HSE gives a neutral nitrogen vacancy (site 3 of 3) in monoclinic YSc3In2N6 in C2 (cell size N_atoms = 36) a calculated widest gap near the Fermi level of 1.622 eV and a calculated gap between filled and empty levels of 0.000 eV.
DSH predicts that a neutral Se vacancy (site 1 of 4) in CdZnSSe in Pm (32-atom cell) has a calculated widest gap near the Fermi level of 2.323 eV and a calculated gap between filled and empty levels of 2.323 eV. When Cd0.5Zn0.5S0.5Se0.5 (wurtzite, P63mc) is measured, the band gap is 2.43 eV (film, 300 K, optical transmission).
PBEsol+D3(BJ) predicts that tetragonal ZnBr2 in I-42d has a calculated widest gap near the Fermi level of 3.514 eV and a calculated gap between filled and empty levels of 3.514 eV.
LDA gives a neutral S-on-Sn antisite (site 3 of 3) in TiSn3S8 in P3m1 (48-atom cell) (remark: doubtful: the cells may differ in a second way, such as a distortion that only some of them made, so their differences needn't come from the stated change) a calculated widest gap near the Fermi level of 0.558 eV and a calculated gap between filled and empty levels of 0.558 eV.
B3LYP gives the neutral tin self-interstitial in monoclinic Cd2SnSi2O8 in C2/m (cell size N_atoms = 26) a calculated widest gap near the Fermi level of 3.394 eV and a calculated gap between filled and empty levels of 3.394 eV.
DD-RSH-CAM gives titanium-site germanium in tetragonal Sn2TiO4 in P42/mbc (1 in every 4 substituted) a calculated widest gap near the Fermi level of 2.382 eV and a calculated gap between filled and empty levels of 2.382 eV. Experimentally, undoped Sn2TiO4 (P42/mbc) has a band gap of 1.5 eV (powder, surface photovoltage spectroscopy).
HSE06+SOC predicts that alpha-cristobalite SiO2 in P41212 has a calculated widest gap near the Fermi level of 7.428 eV and a calculated gap between filled and empty levels of 7.428 eV. In experiments on SiO2 (amorphous, fused silica), the band gap is 9.0 eV (298 K).
HSE gives tetragonal ScSi2TaO8 in I-4 a calculated widest gap near the Fermi level of 5.225 eV and a calculated gap between filled and empty levels of 5.225 eV.
HSE predicts that indium-site aluminum in monoclinic Ba2InSbSe5 in P21 (Al doping level: 16.7%) has a calculated widest gap near the Fermi level of 1.506 eV and a calculated gap between filled and empty levels of 1.506 eV. As measured, undoped Ba2InSbSe5 (Cmc21) has a band gap of 1.92 eV (powder).
HSE predicts that lanthanum-site strontium in hexagonal ordered Cs0.5Rb0.5LaO2 in P-6m2 (1 in every 8 substituted) has a calculated widest gap near the Fermi level of 3.994 eV, a calculated gap between filled and empty levels of 0.000 eV, a net spin moment of the cell of 1 μB and a largest spin moment on one atom of 0.147 μB.
M06-SX predicts that tetragonal MgGeP2 in I-42d has a calculated widest gap near the Fermi level of 2.110 eV and a calculated gap between filled and empty levels of 2.110 eV. In the lab, MgGeP2 (sphalerite, F-43m) shows a band gap of 2.0 eV.
r²SCAN gives a neutral oxygen vacancy (site 3 of 4) in monoclinic BaThP2O8 in C2/c (cell size N_atoms = 48) (remark: doubtful: the cell isn't fully relaxed) a calculated widest gap near the Fermi level of 4.037 eV and a calculated gap between filled and empty levels of 4.037 eV.
HSE gives sulfur-site tellurium in orthorhombic Y2SSe2 in Cmcm (1 in every 6 substituted) a calculated widest gap near the Fermi level of 1.178 eV and a calculated gap between filled and empty levels of 1.178 eV.
GAM predicts that aluminum-site manganese (site 2 of 2) in rhombohedral Al4C3 in R-3m (1 in every 16 substituted) has a calculated widest gap near the Fermi level of 0.697 eV and a calculated gap between filled and empty levels of 0.000 eV. In the lab, undoped Al4C3 (R-3m) shows a band gap of 3.0 eV (approximate value).
HSE gives Rh substituting for Cu (site 1 of 2) in kesterite Cu2ZnGeS4 in I-4 (1 in 10) a calculated widest gap near the Fermi level of 1.294 eV, a calculated gap between filled and empty levels of 1.294 eV, a net spin moment of the cell of 2 μB and a largest spin moment on one atom of 1.341 μB. When undoped Cu2ZnGeS4 (I-4) is measured, the band gap is 2.25 eV (single crystal, spectroscopic ellipsometry at room temperature).
r²SCAN predicts that tin-site antimony in rhombohedral ordered CaSn0.75Ge0.25N2 in R-3m (1 in every 6 substituted) has a calculated widest gap near the Fermi level of 1.611 eV and a calculated gap between filled and empty levels of 0.000 eV.
HSE06+D3(BJ) gives the neutral sulfur self-interstitial in trigonal ordered InTe0.5Se0.375S0.125 in P3m1 (cell size N_atoms = 48) a calculated widest gap near the Fermi level of 0.462 eV and a calculated gap between filled and empty levels of 0.462 eV.
DD-r²SCANH gives indium-site aluminum in tetragonal CuInCl4 in I-4 (Al doping level: 12.5%) a calculated widest gap near the Fermi level of 4.161 eV and a calculated gap between filled and empty levels of 4.161 eV.
r²SCAN+D3(BJ)-ATM gives titanium-site indium in monoclinic BaAg2TiF8 in P2/m (1 in every 4 substituted) a calculated widest gap near the Fermi level of 2.200 eV and a calculated gap between filled and empty levels of 0.000 eV.
HSE predicts that stannite-type Cu2CdGeTe4 has a calculated widest gap near the Fermi level of 0.756 eV and a calculated gap between filled and empty levels of 0.756 eV.
HSE gives a neutral nickel vacancy in rhombohedral HNiOF in R3m (cell size N_atoms = 28) a calculated widest gap near the Fermi level of 3.452 eV, a calculated gap between filled and empty levels of 0.479 eV, a net spin moment of the cell of 10 μB and a largest spin moment on one atom of 1.677 μB.
r²SCAN+D3(BJ) gives rhombohedral ordered TiPtGe0.6Si0.4 in R3m a calculated widest gap near the Fermi level of 1.088 eV and a calculated gap between filled and empty levels of 1.088 eV.
optPBE-vdW gives a neutral oxygen vacancy (site 1 of 3) in rhombohedral BaMnO3 in R3m (cell size N_atoms = 30) a calculated widest gap near the Fermi level of 0.893 eV and a calculated gap between filled and empty levels of 0.893 eV.
r²SCAN gives HgO in P3221 a calculated widest gap near the Fermi level of 1.557 eV and a calculated gap between filled and empty levels of 1.557 eV. When HgO (Pnma) is measured, the band gap is 2.2 eV.